Calculated properties

Q: What does r²SCAN+rVV10 give for K2Tl2SiTe4 in #15?
A: The volume is 38 Å³/atom.

Q: What does HSE06 give for SnS (tin monosulfide) in #11?
A: The computed band gap is 0.7 eV.
When SnS (orthorhombic, Pnma) is measured, the band gap is 1.08 eV (single crystal, 300 K, indirect, optical absorption).

Task: estimate the PBEsol result for YPt2Al2 in #139.
Answer: formation energy -1.1 eV/atom

Task: estimate the r2SCAN result for Li2SrAl4 in #166.
Answer: formation energy -0.2 eV/atom

Task: estimate the an independent-particle absorption spectrum (r²SCAN+D4, shifted to HSE06's gap) result for WO3 (tungsten trioxide) in #183.
Answer: electronic permittivity by independent particles 4.76, long-wave birefringence by independent particles 0.163, long-wave refractive index by independent particles 2.18 and computed height of the onset of absorption above the band gap 0.68 eV
When WO3 (P21/c) is measured, the electronic permittivity is 5 (300 K), the size of the birefringence is 0.42 (single crystal, 298 K, maximum birefringence, modified Chaulnes method) and the refractive index is 2.5 (single crystal, 298 K, mean of principal indices, modified Chaulnes method).

Task: estimate the r²SCAN+D4, for the best-conducting or the mean polarisation result for YGeTe4 in #63.
Answer: energy of the lowest plasmon for the best-conducting or the mean polarisation 15.82 eV

Q: What does r²SCAN+rVV10 give for Sr2CuSbI2 in #160?
A: The volume is 35 Å³/atom.

Task: estimate the the Bethe-Salpeter equation (on r²SCAN's bands) result for Cd(OH)Cl (cadmium hydroxychloride) in #156.
Answer: binding energy of the lowest singlet exciton by the Bethe-Salpeter equation 0.425 eV and height of the lowest singlet exciton above the lowest triplet 42.9 meV

Q: What does HSE06 give for Ba2LuAsO6 in Fm-3m?
A: The volume is 13 Å³/atom.

Q: What does HSE06 give for Cu2ZrBr6 in #8?
A: The computed band gap is 3.0 eV.

Task: estimate the r2SCAN result for LiSi2N3 in #36.
Answer: computed band gap 5.8 eV
In experiments on LiSi2N3 (Cmc21), the optical gap is 6.4 eV (the energy of exciton creation, at an unstated temperature, by diffuse reflectance).

Q: What does r2SCAN give for Ca3AgSi5 in #189?
A: The density is 3.24 g/cm³, the energy above competing phases is 28 meV/atom, the cohesive energy is 4.07 eV/atom and the states at Fermi level is 0.24 per eV per atom.